optB88-vdW run on AgInAsCl in I2_12_12_1, -1% biaxial strain parallel to (001) finished: strain energy = 0.554 meV per atom, avg. in-plane stress (+ = tension) = -0.317 GPa
LDA run on alpha-Ta2C in P-3m1, at 20 GPa finished: electronic DOS in a window of about ±0.2 eV centered on the Fermi energy = 0.240 states/eV per atom
PBEsol+D3 run on trigonal Se, -1.6% biaxial strain parallel to (0001) finished: cell volume per atom = 23.2 Å³ per atom [measured: unstrained Se (P3221): volume 27.10 Å³/atom (diffraction)]
PBEsol run on KLuS2 in R-3m finished: εs = 12.1
r²SCAN run on MgSiSb2 in P3m1 finished: lowest ω_opt(Γ) (< 0 if imaginary) = 32.17 cm-1
PBE run on LaYAl2O6 in R32, -0.8% biaxial strain parallel to (0001) finished: lattice strain Δd/d0 of the (0001) planes = 0.388 %
mBJ run on ordered Sn0.75Si0.25O2 in R-3, +0.8% biaxial strain parallel to (0001) finished: calculated direct band gap = 2.564 eV
PBE run on NbVN2 in Pmma, +1% biaxial strain parallel to (010) finished: cell volume per atom = 9.9 Å³ per atom
PBEsol run on Cu3Au-type PtNi3, at 8 GPa finished: magnetic moment per atom = 0.58 μ_B/atom [measured: PtNi3 (Cu3Au type, Pm-3m) at ambient pressure: saturation moment per atom 0.415 μB (0 K, ordered state)]
r²SCAN run on corundum-type In2O3 in R-3c finished: cell length a = 5.508 Å, unit-cell edge length c = 14.56 Å, ρ_calc = 7.231 g/cm3, nearest-neighbor distance averaged over all atoms = 2.130 Å, minimum first-shell distance around In = 2.130 Å, maximum first-shell bond length around indium = 2.258 Å [measured: a = 5.487, c = 14.51 Å (α, corundum), density 7.31 g/cm³ (rhombohedral, calculated from the unit cell)]
PET-MAD-S 1.6 (machine-learned potential) run on In2GaP2As in P-3m1 finished: K0 = 76 GPa
PBEsol run on zircon-type LuPO4 in I41/amd (remark: without LO-TO splitting) finished: highest Γ-point phonon frequency = 1041 cm-1 [measured: highest zone-centre phonon 1067 cm⁻¹ (295 K, micro-Raman)]
r²SCAN+D3(BJ) run on ordered In0.5Ga0.5Se in R3m, +3% biaxial strain parallel to (0001) finished: calculated bandgap = 0.23 eV
SevenNet-0 (machine-learned potential) run on monoclinic WO3 in P21/c, -0.8% uniaxial strain along [001] finished: strain energy = 0.566 meV per atom, uniaxial stress (+ tensile, − compressive) = -0.935 GPa
MACE-MPA-0 (machine-learned potential) run on InAlSe3 in R-3c finished: GH = 11.95 GPa, E_VRH = 33.29 GPa, elastic constant C11 = 86.64 GPa, elastic constant C12 = 73.31 GPa, elastic constant C13 = 27.38 GPa, elastic constant C33 = 63.41 GPa
Tersoff (force field) run on ordered Ge0.125Si0.875 in Cm, at 1.5 GPa finished: cell volume per atom = 20.0 Å³ per atom
r²SCAN run on bcc W finished: electronic DOS in a window of about ±0.2 eV centered on the Fermi energy = 0.392 states/eV per atom, average Fermi velocity = 8.737 10⁵ m/s, GH = 159.0 GPa, E_VRH = 411.3 GPa, elastic constant C11 = 570.1 GPa, elastic constant C12 = 213.0 GPa [measured: shear modulus 150 GPa (approximate), Young's modulus 407 GPa (wire), C11 500 GPa (single crystal, 298 K), C12 198 GPa (bcc, single crystal, 298 K)]
PBE run on ordered In0.5Ga0.5P in P3m1, +4.5% biaxial strain in (0001), no Poisson relaxation finished: nearest-neighbor distance averaged over all atoms = 2.507 Å, minimum first-shell distance around In = 2.598 Å, maximum first-shell bond length around indium = 2.620 Å
PBE0 run on ceria (CeO2) in Fm-3m, shear strain of +1.5% between the [110] and [001] directions finished: calculated bandgap = 4.20 eV [measured: unstrained CeO2 (fluorite, Fm-3m): band gap 3.23 eV (diffuse reflectance)]
PBE run on CsRbCu2Hf2N4 in I-42m, +1.5% biaxial strain in the (001) plane finished: cell volume per atom = 19.9 Å³ per atom
PBE run on SrMnOS in Pmmm finished: electronic DOS in a window of about ±0.2 eV centered on the Fermi energy = 0.315 states/eV per atom, average Fermi velocity = 3.959 10⁵ m/s, near-EF spin polarization = -38.89 %, largest on-site spin moment = 3.672 μ_B
PBE run on fcc Zr finished: cell volume per atom = 23.2 Å³ per atom [measured: Zr (Im-3m): volume 23.72 Å³/atom (diffraction)]
r²SCAN run on SrRuO3 in I4/mcm, -1% biaxial strain parallel to (001) finished: cell length a = 5.469 Å, unit-cell edge length c = 8.052 Å, ρ_calc = 6.527 g/cm3, nearest-neighbor distance averaged over all atoms = 2.094 Å, minimum first-shell distance around Sr = 2.549 Å, maximum first-shell bond length around strontium = 3.059 Å [measured: unstrained SrRuO3 (orthorhombic perovskite, Pnma): density 6518 kg/m³]
PBEsol run on FeB2 in Pnma, +2% biaxial strain in (010), no Poisson relaxation finished: strain energy = 13.02 meV per atom, avg. in-plane stress (+ = tension) = 14.30 GPa